Calculated properties

Within DFT-PBEsol, In2GaAlS6 (P-6m2) is found to have an elastic constant C13 of 48.28 GPa, an elastic constant C33 of 152.4 GPa, an elastic constant C44 of 40.07 GPa, a Poisson's ratio (Hill average) of 0.338, a longitudinal speed of sound in a polycrystal of 5.428 km/s and a transverse speed of sound in a polycrystal of 2.686 km/s. In2GaAlN4 (I-4) (-1.5% (001) biaxial strain) was studied in PBE0@PBE, where its calculated band gap equals 2.73 eV. Within DFT (LDA), Pb2Bi2Te5 (P-3m1) is found to have a calculated band gap of 0.00 eV. Within Stillinger-Weber (force field), hexagonal gallium mononitride (under +4.5% shear between [1-100] and [0001]) is found to have an energy relative to the unstrained cell of 7.028 meV/atom and a shear stress of 4.337 GPa. Within DFT-r2SCAN, B1 aluminium arsenide (remark: without LO-TO splitting) is found to have a highest zone-center phonon frequency of 176 cm⁻¹. As measured, AlAs (zinc blende, F-43m) has a highest zone-centre phonon of 363 cm⁻¹ (Raman). A 2D form of ZrSnSe4 was studied in PBE+SOC, where its work function equals 5.77 eV. Within PBE+D3(BJ), tungsten(IV) sulfide (P6_3/mmc) (-1% (0001) biaxial strain) is found to have a lattice constant a of 3.122 Å, a lattice constant c of 12.17 Å, a density of 8.015 g/cm³, a mean distance to the nearest neighbour of 2.401 Å, a shortest distance from S to its first shell of neighbours of 2.401 Å and a longest distance from S to its first shell of neighbours of 2.401 Å. In the lab, unstrained WS2 (tungstenite, P63/mmc) shows a = 3.154, c = 12.362 Å. In the lab, unstrained WS2 (tungstenite, hexagonal, P63/mmc) shows a density of 7.5 g/cm³ (283 K). Sc3TaO7 (C2221) (+1% biaxial strain in the (001) plane) was studied in DFT-PBE (remark: doubtful), where its hole mass (harmonic mean over directions) equals 1.661 m_e. PbGe (I-4m2) was studied in DFT-PBEsol, where its volume equals 24.8 Å³ per atom. TaNiAl2 (Fm-3m) was studied in DFT-PBE, where its volume equals 14.7 Å³ per atom. Within optB88-vdW, SnGeSi (Cm) (+2.4% (100) biaxial strain) is found to have a density of states within about 0.4 eV of the Fermi level of 0.129 states/eV per atom, an energy relative to the unstrained cell of 9.597 meV/atom and a mean in-plane stress, positive in tension of 2.312 GPa. NbWO5 (I4mm) was studied in DFT (LDA) (remark: doubtful: it includes the strain energy of another functional's geometry), where its formation energy equals -2.53 eV per atom. Within SevenNet-0 (machine-learned potential), La3Y3TaNbO14 (P1) (-0.8% (001) biaxial strain) is found to have a volume of 14.2 Å³ per atom. Ti2NbCo8Cu (Pmm2) was studied in DFT-r2SCAN, where its lattice constant a equals 4.627 Å, its lattice constant b equals 4.632 Å, its lattice constant c equals 6.569 Å, its density equals 8.534 g/cm³, its mean distance to the nearest neighbour equals 2.419 Å and its shortest distance from Co to its first shell of neighbours equals 2.290 Å. ordered Mg0.25Zn0.75O (P3m1) was studied in SCAN, where its calculated band gap equals 1.60 eV. Experimentally, Mg0.25Zn0.75O (alloy, P63mc) has a band gap of 3.83 eV (film, optical absorption). GeSc2SeTe3 (Imm2) (uniaxial strain ε = +0.75% along [001]) was studied in PW91, where its calculated smallest direct gap equals 0.269 eV.